Calculated properties

Ta3Nb2Fe2 (space group I4/mmm) was studied in r2SCAN, where its Re(ε) at 633 nm equals -4.3 and its imaginary part of the dielectric constant at a wavelength of 633 nm equals 30.
1T-TaS2 was studied in r2SCAN+rVV10, where its Fermi-level density of states equals 0.49 per eV per atom.
BiNaSi2O6 (space group C2/c, monoclinic) was studied in r2SCAN, where its me* at 25° from c equals 0.64 mₑ, its me* along b equals 1.1 mₑ and its electron m* at 9° relative to [101] equals 2.3 mₑ.
Measurements on ZrCs2F6 (P-3m1) find a volume of 19.81 Å³/atom (diffraction). ZrCs2F6 (space group P-3m1, trigonal) was studied in r2SCAN, where its V/N equals 19.6 Å³/atom.
CsKMnBr4 (space group P21/m) was studied in r2SCAN+U+rVV10 (remark: elastically unstable), where its stiffness matrix element C11 equals 18.3 GPa, its stiffness matrix element C12 equals 6.6 GPa, its stiffness matrix element C13 equals 9.8 GPa, its stiffness matrix element C22 equals 25.4 GPa, its stiffness matrix element C23 equals 6.4 GPa and its stiffness matrix element C33 equals 31.9 GPa.
Within HSE06, GaS2 (space group P-1, triclinic) is found to have a computed direct band gap of 2.20 eV and a computed SOC-corrected band gap of 2.17 eV.
Within r2SCAN+rVV10, Tl4Bi3InS8 (space group R-3m) is found to have a formation energy per atom of -0.54 eV/atom.
Within r2SCAN shifted to the HSE06 gap with spin–orbit coupling, Bi4SrSi3O13 (space group P63, hexagonal) is found to have a n∞ of 2.07, an electronic dielectric constant of 4.29, a refractive index at a wavelength of 589 nm of 2.14, a long-wavelength birefringence of 0.051, a birefringence at 589 nm of 0.063 and an Abbe value of 23.
MgAg2Ga6 (space group P21/c) was studied in r2SCAN, where its Ag 4d PDOS per atom integrated over occupied states equals 9.7, its DOS-weighted average of E − EF over occupied Ag 4d states equals -5.62 eV, its Ga 4s PDOS per atom integrated over occupied states equals 1.3, its DOS-weighted average of E − EF over occupied Ga 4s states equals -5.87 eV, its Ga 4p PDOS per atom integrated over occupied states equals 2.1 and its DOS-weighted average of E − EF over occupied Ga 4p states equals -3.75 eV.
Within r2SCAN, Cu2HgS (space group I-42d) is found to have an absolute value of eQV_zz/h at the sulfur nucleus of 4.51 MHz and a frequency of the uppermost S NQR line of 2.25 MHz.
Within r2SCAN+rVV10 shifted to the HSE06 gap, Cs3Ho2Br9 (space group R-3c) (remark: 4f levels left out) is found to have an E_onset (direct absorption, α = 1/μm) of 5.42 eV, a computed optical absorption onset relative to Eg of 0.22 eV, an E_onset (direct absorption, α = 10/μm) of 5.50 eV, a direct-transition absorption coefficient α(589 nm) of 0.00 per μm and an ideal solar cell efficiency η (thickness L = 0.5 μm, direct absorption) of 0.0 %.
SrSiO3 (space group P-1) was studied in r2SCAN, where its electron effective mass m* equals 0.49 mₑ.
Within r2SCAN, SnZnHf4C2 (space group P-6m2, hexagonal) is found to have a Re(ε) at 633 nm of -0.78 and an imaginary part of the dielectric constant at a wavelength of 633 nm of 22.
Ho2CoGe2 (space group C2/m) was studied in r2SCAN, where its Fermi-level density of states equals 0.57 per eV per atom.
AuCo2S4 (space group Fd-3m, cubic) was studied in r2SCAN, where its cobalt 3d density of states at the Fermi energy per eV per cobalt atom equals 0.52, its gold 5d density of states at the Fermi energy per eV per gold atom equals 0.37 and its sulfur 3p density of states at the Fermi energy per eV per sulfur atom equals 0.42.
InZr4C2P (space group P-6m2, hexagonal) was studied in r2SCAN, where its computed energy gap equals 0.00 eV.